Calculated properties

Crystal; Symmetry; System; lab value; Theory; Remark; Result
rhombohedral BiBO₃ (bismuth orthoborate); R3m, no. 160; wavelength: 1064; -; at 1064 nm, r2SCAN carried to HSE06's gap by Miller's rule; -; "maximum phase-matched d_eff at 1064 nm 4.84 pm/V; d_eff²/n³ for phase-matched SHG at 1064 nm 2.508 pm²/V²; d_powder(1064 nm) 6.60 pm/V; maximum second-order NLO coefficient d with the second harmonic co-polarized with the 1064 nm pump 8.52 pm/V"
NaLi3Au2In2; P-4m2; -; -; r2SCAN, from the optical spectrum; -; free-carrier plasma energy 6.73 eV
trigonal Ga₂SiHSe₂; P-3m1, no. 164; -; -; r2SCAN+rVV10; -; "computed Kane energy E_P of the lowest direct interband transition 0.03 eV; computed absorption onset relative to the band gap 0.62 eV"
hexagonal HfOsAs; P-62m, no. 189; -; -; DFT-PBEsol; -; volume per atom 16 Å^3/atom
θ-CuAl2; I4/mcm; -; band gap 0 eV (Al2Cu type, a metal, no gap); DFT-r2SCAN; -; computed band gap 0.0 eV
hexagonal ZrBeSi; P-6m2, no. 187; -; -; phonons alone in PBEsol, at 300 K; -; electron mean free path at room temperature 38.4 nm
trigonal NaLaAu₂Sb₂; P-3m1, no. 164; -; -; r2SCAN+rVV10; -; magnetic moment 0.0 μ_B/atom
orthorhombic SrAc₂Te₂Se; Immm, no. 71; -; -; r2SCAN+rVV10; -; magnetic moment 0.0 μ_B/atom
triclinic VO₂(ClO₂); P1, no. 1; spin-paired calculation; -; r2SCAN+rVV10; -; volume per atom 13 Å^3/atom
tetragonal CdBe₃Te₄; I-42m, no. 121; -; -; vdW-DF3-opt2; -; magnetic moment 0.0 μ_B/atom
tetragonal AgCd₂AlSe₄; I-42m, no. 121; -; -; r2SCAN+rVV10; -; volume per atom 26 Å^3/atom
orthorhombic BaCdOTe; Cmc2₁, no. 36; gap: own, wavelength: 589, thickness: 500; -; r2SCAN with independent particles and r2SCAN's gap, at long wavelengths; -; "n(0) (IPA) 2.35; IPA birefringence Δn(0) in the static limit 0.170"
tetragonal Li₂BaSnSe₄; I-42m, no. 121; -; -; DFT-r2SCAN; -; "ρ 4.45 g/cm^3; energy relative to competing phases -34 meV/atom; atomisation energy per atom 3.69 eV atom⁻¹"
hexagonal ScWC₂; P6₃/mmc, no. 194; -; -; DFT-r2SCAN; -; ΔE_f -0.5 eV atom⁻¹
rhombohedral Ba₃B₂S₆; R-3c, no. 167; -; -; r2SCAN+rVV10 with independent particles and HSE06's gap, at long wavelengths; -; "IPA birefringence Δn(0) in the static limit 0.288; n(0) (IPA) 2.11"
orthorhombic Ca₂SnO₄ (calcium orthostannate); Pbam, no. 55; -; -; DFT-r2SCAN; -; "ρ 4.79 g/cm^3; energy relative to competing phases -26 meV/atom; atomisation energy per atom 5.42 eV atom⁻¹"
hexagonal Nb₃SiB₅; P-62m, no. 189; -; -; DFT-r2SCAN; -; volume per atom 10 Å^3/atom
monoclinic Na₂Ta₂O₅F₂; P2₁, no. 4; -; -; DFT-r2SCAN; -; ΔE_f -3.1 eV atom⁻¹
rhombohedral Tl₂BiInS₄; R-3m, no. 166; -; -; DFT-r2SCAN; -; volume per atom 26 Å^3/atom
monoclinic ScI₃Cl₂; C2/c, no. 15; -; -; r2SCAN+rVV10; -; magnetic moment 0.0 μ_B/atom
rhombohedral (H₃O)Ge₂HBr₂; R3m, no. 160; -; -; r2SCAN+rVV10; -; "conduction-band density of states effective mass 0.23 mₑ; lightest principal electron mass 0.05 mₑ; largest principal value of the conduction-band effective mass tensor 20.88 mₑ; energy separation to the next conduction band at the CBM 2.50 eV; hole DOS mass 1.87 mₑ; hole effective mass in the lightest direction 0.38 mₑ"
orthorhombic AcGaO; Cmcm, no. 63; -; -; r2SCAN+rVV10; -; "ρ 7.46 g/cm^3; energy relative to competing phases 70 meV/atom; atomisation energy per atom 5.49 eV atom⁻¹; density of states at the Fermi level 0.24 per eV per atom"
Sr3Sn2GeTe6; Pm; -; -; r2SCAN+rVV10; -; magnetic moment 0.0 μ_B/atom
tetragonal BaPt₂In₂; I4/mmm, no. 139; -; -; DFT-r2SCAN; -; "bandwidth of hyperbolic dispersion 0.00 eV; CIE 1976 a,b chroma 10; L* value 74; color coordinate a* 10; CIE b* -1; smallest eigenvalue of the plasma frequency tensor 4.57 eV"
orthorhombic Cs₂PbF₄; Aea2, no. 41; -; -; DFT-HSE06; -; computed band gap 5.1 eV
cubic KCaH₃; Pm-3m, no. 221; -; -; r2SCAN+rVV10; -; "ρ 1.57 g/cm^3; energy relative to competing phases 44 meV/atom; atomisation energy per atom 2.53 eV atom⁻¹"
double perovskite Sr₂LaBiO₆; -; -; -; DFT-r2SCAN; -; computed minimum direct band gap 2.80 eV
demicheleite-(I) (bismuth sulfide iodide); -; start: r²SCAN; smallest direct gap 1.63 eV (room-temperature photoluminescence peak); G₀W₀@r2SCAN; -; "smallest direct quasiparticle gap from G0W0 on top of r2SCAN 2.71 eV; offset of the smallest direct gap above the band gap in G0W0 starting from r2SCAN 0.02 eV"
cubic Li₂CdAl; F-43m, no. 216; -; -; DFT-PBEsol; -; "ρ_ph(300 K) along the most conductive axis 6.61 μΩ-cm; ratio of the largest to the smallest principal resistivity 1.00; phonon contribution to the electrical resistivity at 77 K (Ziman formula) 0.80 μΩ-cm; phonon-limited temperature coefficient of resistivity α (300 K) 0.39 % per K; electron mean free time in the Drude model at room temperature 15.9 fs; ħω_p (PBEsol) 6.82 eV"
K2Nb3Br9; C2/m; -; -; r2SCAN+rVV10; -; magnetic moment 0.0 μ_B/atom
orthorhombic NbRh; Pmma, no. 51; -; volume 15.25 Å³/atom (diffraction); DFT-r2SCAN; -; volume per atom 16 Å^3/atom
cubic Os₃RhSi₄; Im-3m, no. 229; -; -; DFT-r2SCAN; the magnetic order is undecided; magnetic moment 0.0 μ_B/atom